Calculated properties

crystal, symmetry, system, functional, remark, result, observed
Sn2VS3Se3, R3, "biaxial ε_∥ = +2.4%, (0001) plane", r2SCAN+D3(BJ), without LO-TO splitting, top optical phonon 346 cm⁻¹, -
LiI, P-3m1, -0.5% uniaxial strain parallel to [1-100], rVV10, -, "energy relative to the unstrained cell 0.025 meV/atom; uniaxial stress, positive in tension -0.051 GPa", -
NiAs-type CuSn, -, [0001]–[11-20] shear strain: +4.5%, HSE, -, density of states within about 0.2 eV of the Fermi level 0.272 states/eV per atom; mean Fermi velocity 13.11 10⁵ m/s; energy relative to the unstrained cell 7.815 meV/atom; shear stress 2.475 GPa, -
MoP2, C2/m, at 6 GPa, HSE, -, calculated band gap 0.00 eV, "MoP2 (orthorhombic Cmc21) at ambient pressure: band gap = 0 eV (metallic, no gap)"
Ti2HfZn3N6, C2/m, -, HSE, -, volume 10.2 Å³ per atom, -
ordered Ga0.5Al0.5N, I-42d, -, rMGGAC, -, calculated smallest direct gap 3.869 eV, -
SrAuSn, P4/nmm, -, SevenNet-l3i5 (machine-learned potential), -, lowest optical phonon at the zone centre (negative if imaginary) 21.65 cm⁻¹, -
K3BrI2, P-3m1, -, N12, -, energy of formation -1.50 eV per atom, -
Zr2VZn, P4/mmm, -, GGA-PBEsol, -, bulk modulus 119 GPa, -
V2Hf3CN4, P3m1, -, r²SCAN, -, calculated band gap 0.00 eV, -
zinc-blende CoN, -, -, r²SCAN, without LO-TO splitting, top optical phonon 643 cm⁻¹, -
Sn2PbTe3, P6322, -, HSE, -, energy of formation -0.28 eV per atom, -